Calculated properties

SCAN run on tetragonal MgCdGe₂As₄ (I4̄), at a pressure of 3 GPa finished: cell volume per atom = 23.7 Å³/atom
PET-OMAD-S (machine-learned potential) run on tetragonal Al₂CO (P4̄m2), under biaxial strain of -1% in the (001) plane finished: cell volume per atom = 11.0 Å³/atom
BEEF-vdW run on rock-salt SnSe (Fm-3m), +2.4% uniaxial strain along [110] finished: cell volume per atom = 29.0 Å³/atom; vs observed: unstrained SnSe (Fm-3m): volume 27.27 Å³/atom (diffraction)
PBEsol run on orthorhombic RbBeCl₃ (Cmc2₁) finished: CBM effective mass = 0.45 m_0
MS0 run on orthorhombic Hf₃NbCN₃ (Pmmm), lattice parameters set to Hf₃ZrCN₃ values finished: DOS within ~0.2 eV of EF = 0.296 states/eV per atom
HSE06 run on monoclinic ZnGe₄O₉ (C2) finished: computed minimum direct band gap = 4.115 eV
HISS+SOC run on tetragonal LaZr₂Ni (P4/mmm) finished: DOS within ~0.2 eV of EF = 0.799 states/eV per atom, average band velocity magnitude at EF = 3.451 10⁵ m/s
PBEsol run on rhombohedral Be₂Zn₃S₂Se₃ (R3m) (remark: without LO-TO splitting) finished: highest phonon wavenumber at q = 0 (without LO–TO splitting) = 596 cm^-1
PBEsol+D3(BJ) run on MgZn2Al3 (Cmmm) finished: E_f = 0.02 eV per atom
r2SCAN run on rhombohedral ordered GaP₀.₈As₀.₂ (R3m) finished: hole eff. mass (directional harmonic avg.) = 0.227 m_0
optB88-vdW run on orthorhombic LaTi₂Pd₂ (Fmmm) finished: DOS within ~0.4 eV of EF = 1.153 states/eV per atom
PBEsol run on TaVGa2 (Amm2) finished: bulk modulus B = 167 GPa
r2SCAN run on tetragonal SnPb₅C₂ (I4̄) finished: DOS within ~0.4 eV of EF = 0.261 states/eV per atom, highest Γ-point phonon frequency of the simulation cell = 428.0 cm^-1
r2SCAN run on tetragonal YPtAuAg (I4̄m2), +1% axial strain along [001] at fixed cross-section (remark: without LO-TO splitting) finished: highest phonon wavenumber at q = 0 (without LO–TO splitting) = 183 cm^-1
PET-OMat-S (machine-learned potential) run on hexagonal Mg₂RhAl₃ (P6₃/mmc) finished: bulk modulus B = 93 GPa
PET-OMat-S+D3(BJ) (machine-learned potential) run on Y2Cl2I3Br (P1) finished: bulk modulus B = 10 GPa
SevenNet-l3i5 (machine-learned potential) run on rhombohedral In₃SnGe₂Sb₃ (R3) finished: bulk modulus B = 33 GPa
PBEsol run on orthorhombic In₃AlAs₃Sb (Pmm2), at a pressure of 1 GPa finished: lowest optical-branch frequency at the BZ center (negative for an imaginary mode) = 36.68 cm^-1
PBEsol run on cubic ScPdCu₄ (F4̄3m) finished: DOS within ~0.4 eV of EF = 0.537 states/eV per atom, Hill-averaged shear modulus GH = 61.86 GPa, Hill-averaged Young's modulus = 163.6 GPa, stiffness matrix element C11 = 236.7 GPa, stiffness matrix element C12 = 111.1 GPa, stiffness matrix element C44 = 61.26 GPa
PBEsol run on Au3SnBiSb (Cmcm) finished: cell volume per atom = 23.4 Å³/atom
r2SCAN run on MgZn3S2Te2 (C2) (remark: without LO-TO splitting) finished: highest phonon wavenumber at q = 0 (without LO–TO splitting) = 349 cm^-1
GLLB-SC run on trigonal ordered GaP₀.₅As₀.₅ (P3m1), under biaxial strain of -0.5% in the (0001) plane finished: computed minimum direct band gap = 1.688 eV; vs observed: GaP0.5As0.5 (alloy, F-43m): smallest direct gap 2.04 eV (polycrystal, 1e+17 carriers per cm³, 300 K, electroreflectance)
SevenNet-0 (machine-learned potential) run on monoclinic Si₆CSn₂Ge₃ (C2), under biaxial strain of -0.8% in the (001) plane finished: lowest optical-branch frequency at the BZ center (negative for an imaginary mode) = 67.19 cm^-1
r2SCAN run on cubic VPt₃ (Pm3̄m), under uniaxial strain of +3% in the [001] direction finished: theoretical density = 17.65 g/cm3, avg. NN distance rNN = 2.730 Å, min. V–1NN distance = 2.730 Å, largest V–ligand distance in the first coordination shell = 2.785 Å, average strain perpendicular to the loading direction = -0.953 %